Calculated properties

Task: estimate the WC+SOC result for LiI in Fm-3m (at 1 GPa).
Answer: calculated E_g^dir 3.954 eV
In the lab, LiI (NaCl structure, Fm-3m) at ambient pressure shows a band gap of 6.1 eV.

Q: What does GW (G0W0 from PBE) give for AlB2P2As in I-4m2?
A: The calculated E_g^dir is 1.432 eV.

Q: What does DFT (PBE) give for BaMg2As2 in P-3m1 (on the lattice of BaMg2Sb2)?
A: The calculated E_g^dir is 0.823 eV.

Task: estimate the HSE06@PBE result for GaBAsSb in R3m (+2.4% biaxial strain in the (0001) plane, other dimensions held).
Answer: calculated E_g^dir 1.207 eV

Q: What does r2SCAN meta-GGA give for rutile ZnF2 in P4_2/mnm?
A: The calculated E_g^dir is 4.227 eV.
As measured, it has a band gap of 7.0 eV.

Q: What does HSE06@PBE give for GeSi3 in P-4m2?
A: The calculated E_g^dir is 1.200 eV.

Q: What does GW (G0W0 from PBE) give for rock-salt RbF in Fm-3m (at 2 GPa)?
A: The calculated E_g^dir is 9.373 eV.
As measured, RbF (rocksalt, Fm-3m) at ambient pressure has a band gap of 10.5 eV (80 K, direct, Γ15(3/2)-Γ1 interband threshold, optical absorption).

Q: What does HSE06@PBE give for GaBNP in P3m1 (-1.5% biaxial strain in the (0001) plane)?
A: The calculated E_g^dir is 1.404 eV.

Task: estimate the HSE06 hybrid DFT result for antifluorite Na2S (at 1.5 GPa).
Answer: calculated E_g^dir 3.714 eV

Q: What does HSE06 hybrid DFT give for NaMgAs in P4/nmm?
A: The calculated E_g^dir is 1.787 eV.

Q: What does GFN1-xTB (tight binding) give for cubic BAs (+4.5% uniaxial strain along [111])?
A: The calculated E_g^dir is 2.238 eV.
As measured, unstrained BAs (zinc blende, F-43m) has a smallest direct gap of 4.12 eV (300 K, spectroscopic ellipsometry).

Task: estimate the WC result for RbO3Cl in R3m.
Answer: calculated E_g^dir 5.194 eV